DFT-r2SCAN run on Cd3Zn2S3Se2 [R3m, No. 160] finished: directional harmonic mean hole mass ⟨1/mh*⟩⁻¹ = 0.416 m₀
PET-MAD-S 1.6+D3(BJ) (machine-learned potential) run on InGaPAs [P3m1, No. 156], (11-20) face, film thickness 8.1 Å finished: specific surface energy = 0.6 J m-2
EAM (force field) run on intermetallic Ta2WMo2 [Fmmm, No. 69] finished: average volume per atom = 17 Å^3/atom
DFT-PBEsol run on scandium indium nitride (ScInN2) [P3m1, No. 156], (11-20) face, film thickness 7.1 Å (remark: doubtful: it includes the strain energy of another functional's geometry) finished: specific surface energy = 1.5 J m-2
SevenNet-l3i5 (machine-learned potential) run on lithium tantalum niobium oxide (Li2TaNbO6) [R-3, No. 148] finished: G_Hill = 85.05 GPa, isotropic Young's modulus in the Voigt–Reuss–Hill (VRH) scheme = 211.6 GPa, C11 = 244.7 GPa, C12 = 58.94 GPa, C13 = 97.71 GPa, C33 = 244.4 GPa
DFT-HSE06 run on PdF2-type MgF2, Cu atom occupying a Mg lattice site (Cu_Mg), dopant: Cu, 25% (remark: doubtful) finished: calculated largest energy gap near the Fermi level = 4.809 eV [experiment: undoped MgF2 (P42/mnm): band gap 12.0 eV]
MACE-MPA-0 (machine-learned potential) run on niobium tungsten sulfide (NbWS4) [P-6m2, No. 187], Br atom occupying a S lattice site (Br_S) (next to 3 W), 1 out of 16 (remark: doubtful: it includes the strain energy of another functional's geometry) finished: energy of substitution = 1.3 eV
GFN1-xTB (tight binding) run on SnSi7C8 [F-43m, No. 216] finished: K0 = 198 GPa
PET-OMat-S (machine-learned potential) run on KLiHfN2 [Pmm2], neutral Hf vacancy, 30-atom cell, from the pure elements finished: ΔEf = 10.2 eV
DFT-PBEsol run on Li3Sb [Fm-3m], (110) surface, 4.6 Å film finished: E_vac − E_CBM = 2.9 eV [experiment: Li3Sb (hexagonal, P63/mmc): electron affinity 2.9 eV (n-type)]
PBEsol+D3(BJ) run on cadmium zinc telluride (CdZnTe2) [R3m, No. 160], (11-20) face, film thickness 8.8 Å (remark: doubtful: it includes the strain energy of another functional's geometry) finished: specific surface energy = 0.5 J m-2
AM05 run on cubic BAs finished: K0 = 140 GPa [experiment: bulk modulus 148 GPa (zinc blende)]
WC run on delta′-NbN [P63/mmc], neutral N vacancy, 36-atom cell finished: DOS near EF (about ±0.4 eV) = 0.294 states/eV per atom
WC run on Hf2ZrCN [R3m], B substituting for C, 25% B finished: DOS near EF (about ±0.4 eV) = 0.529 states/eV per atom
DFT-r2SCAN run on Hf5C2N3 [C2/m], B substituting for C, 1 in 6 finished: DOS near EF (about ±0.4 eV) = 0.218 states/eV per atom
r2SCAN+rVV10 run on Ba5SrGaBiO2 [Pmm2, No. 25] finished: average volume per atom = 31 Å^3/atom